Simulation summary

orthorhombic silicon diselenide (ε_biax = +0.75% in the (001) plane) was studied in CHGNet 0.3.0+D3(BJ) (machine-learned potential), where its atomic volume equals 26 Å³/atom. Measurements on unstrained SiSe2 (Ibam) find a volume of 28.25 Å³/atom (diffraction).

Within PBE, orthorhombic Mo2W2Nb (Fmmm) (+2% strain applied along the [100] axis) is found to have a lattice parameter along the a axis of 3.255 Å, a b of 4.495 Å, a c lattice constant of 22.54 Å, a D_calc of 13.14 g/cc, an average nearest-neighbor distance ⟨dNN⟩ of 2.750 Å and a minimum first-shell coordination distance d_min of W of 2.743 Å.

Within WC, tetragonal CuBaTeF (P4/nmm) is found to have an atomic volume of 22 Å³/atom.

La2CoHfO6 (P4/mmm) was studied in PBEsol, where its D_calc equals 8.174 g/cc, its average nearest-neighbor distance ⟨dNN⟩ equals 2.080 Å, its lattice parameter along the a axis equals 3.980 Å, its c lattice constant equals 7.838 Å and its ⟨dNN⟩ (Hf site, 6-fold coordination) equals 2.006 Å.

Within PW91, an atomically thin sheet of GeP (germanium phosphide) (biaxially strained in plane by +2.4%) is found to have an effective mass of electrons of 0.26 m0.

Within PBEsol, monoclinic Co4B3 (C2/c) (+1% strain applied along the [001] axis) is found to have a magnetization M of 0.2 μ_B/atom.

Within PBEsol, trigonal Ni2RuSi6 (P-3m1) is found to have a lattice parameter along the a axis of 3.853 Å, a c lattice constant of 9.522 Å, a D_calc of 5.250 g/cc, an average nearest-neighbor distance ⟨dNN⟩ of 2.346 Å, a minimum first-shell coordination distance d_min of Si of 2.314 Å and a longest center-to-vertex distance in the Si coordination polyhedron of 2.854 Å.

Within MACE-MPA-0 (machine-learned potential), zinc-blende gallium phosphide (ε_biax = +2.4% in the (001) plane) is found to have a strain-induced change in total energy of 8.861 meV per atom and a mean biaxial stress (tension positive) of 2.806 GPa.

cubic ZrSiO4 (zirconium silicate) (F-43m) was studied in GW (G₀W₀@PBE), where its calculated band gap Eg equals 7.0 eV. When ZrSiO4 (I41/amd) is measured, the band gap is 7.1 eV (estimate from synchrotron-excited luminescence spectra).

trigonal ordered MoS1.5Se0.5 (P-3m1) (ε_biax = +1% in the (0001) plane) was studied in PBE+D3(BJ), where its out-of-plane strain normal to (0001) equals -0.347 %.

orthorhombic In2Ag9Au (Cmmm) (pressurized to 12 GPa) was studied in r2SCAN, where its atomic volume equals 16 Å³/atom.

Within r2SCAN, trigonal SbB2P3 (P3m1) (remark: doubtful: it includes the strain energy of another functional's geometry) is found to have a ΔHf of -0.1 eV per atom.

rhombohedral ordered PbZr0.5Ti0.5O3 (R3m) was studied in revPBE (remark: doubtful: it includes the strain energy of another functional's geometry), where its energy relative to the Pmm2 phase equals 10.99 meV per atom.

monoclinic LuSbAs (C2) (-1.5% strain applied along the [010] axis) was studied in PET-OMat-S (machine-learned potential), where its strain-induced change in total energy equals 2.595 meV per atom and its uniaxial tensile stress (negative in compression) equals -2.347 GPa.

Within PBE, tetragonal Sn2Pb3Se2Te3 (I4mm) is found to have a lattice parameter along the a axis of 4.506 Å, a c lattice constant of 32.17 Å, a D_calc of 7.117 g/cc, an average nearest-neighbor distance ⟨dNN⟩ of 3.033 Å, a minimum first-shell coordination distance d_min of Pb of 2.945 Å and a longest center-to-vertex distance in the Pb coordination polyhedron of 3.534 Å.

zinc-blende ZnS was studied in WC, where its calculated band gap Eg equals 2.1 eV. Experiment gives ZnS (F-43m) a band gap of 3.6 eV (β, 0 K).